Computed values

* SrCu₂O₂ in No. 141, on the r2SCAN structure: LC-ωPBE calculated band gap Eg 7.73 eV [experiment: band gap = 3.3 eV (tetragonal, direct)]
* Ga₂SnGeS₆ in No. 43: r2SCAN0 calculated band gap Eg 3.04 eV
* (NH₄)₆Sb₄(SO₄)₃F₁₂ in No. 143: HSEsol calculated band gap Eg 5.47 eV
* Eu3Sb4S9 in Pnma: HSEsol calculated band gap Eg 0.70 eV
* CsBiGeS4 in P21/c, on the r2SCAN+rVV10 structure: DD-r2SCANH with spin-orbit coupling calculated band gap Eg 2.62 eV [experiment: CsBiGeS4 (monoclinic): band gap = 2.28 eV]
* K₃SmGa₃B₁₂S₁₂I in No. 182, on the r2SCAN structure: mBJ (remark: 4f levels left out) calculated band gap Eg 3.30 eV [experiment: optical gap = 2.35 eV (diffuse reflectance)]
* CuAlTe2 in I-42d, on the r2SCAN+rVV10 structure: DD-RSH-CAM with spin-orbit coupling calculated band gap Eg 2.33 eV [experiment: band gap = 2.06 eV]
* ErPO₄ in No. 141: HSEsol (remark: 4f levels left out) calculated band gap Eg 8.15 eV
* Li3N in P6/mmm, on the r2SCAN structure: HSE06 with spin-orbit coupling calculated band gap Eg 2.00 eV [experiment: band gap = 2.2 eV (300 K)]
* rocksalt EuS in No. 225, on the r2SCAN+rVV10 structure: r2SCAN+U, with Eu²⁺ and U = 5 eV calculated band gap Eg 0.44 eV [experiment: optical gap = 1.65 eV]
* monoclinic ZrO2 in P21/c: r2SCAN+rVV10 calculated band gap Eg 4.16 eV [experiment: band gap = 5.5 eV]
* cubic CaTiO3 in Pm-3m: HSEsol calculated band gap Eg 3.41 eV [experiment: CaTiO3 (Pnma): band gap = 3.2 eV (powder, 295 K, UV-vis absorption)]
* beta-Ga₂Se₃: GGA-PBE calculated band gap Eg 1.02 eV [experiment: band gap = 1.98 eV (β, 300 K, indirect, optical absorption)]
* K₂Mn(SO₄)₂·2H₂O in No. 2: revPBE+D3 (remark: D3 may have made this false) calculated band gap Eg 2.87 eV
* 2H-WSe₂, on the r2SCAN+rVV10 structure: DD-RSH-CAM with spin-orbit coupling calculated band gap Eg 1.41 eV [experiment: band gap = 1.2 eV (layer-type)]
* NaBaP3O9 in P212121, on the r2SCAN structure: G0W0@r2SCAN calculated band gap Eg 9.26 eV